First-principles data

HfZrTi2N4 in C2/m
functional: r²SCAN
volume: 10.7 Å³/atom

CaCrO3 in Pm-3m, No. 221, at p = 2.5 GPa
functional: SevenNet-l3i5 (machine-learned potential)
volume: 11.0 Å³/atom

Sr2Sn2Se3Te3 in Cm, No. 8
functional: PBE
volume: 33.9 Å³/atom

L12 Pt3Zn in Pm-3m, No. 221
functional: CHGNet 0.3.0 (machine-learned potential)
volume: 15.2 Å³/atom
measured: volume 14.75 Å³/atom (diffraction)

antiperovskite Mn3AlN
functional: PBEsol
volume: 10.4 Å³/atom

LiFe2AgO6 in R32, No. 155
functional: PBEsol
volume: 9.3 Å³/atom

Ru4IrCu3Al6 in Amm2, No. 38, biaxial ε∥ = +1.5%, (001) plane
functional: r²SCAN
volume: 13.4 Å³/atom

Nb4Sb2O in P-6m2, No. 187
functional: MACE-MPA-0 (machine-learned potential)
remark: doubtful: it relaxed to a cell whose proportions differ from the given one's by over 8%
volume: 19.1 Å³/atom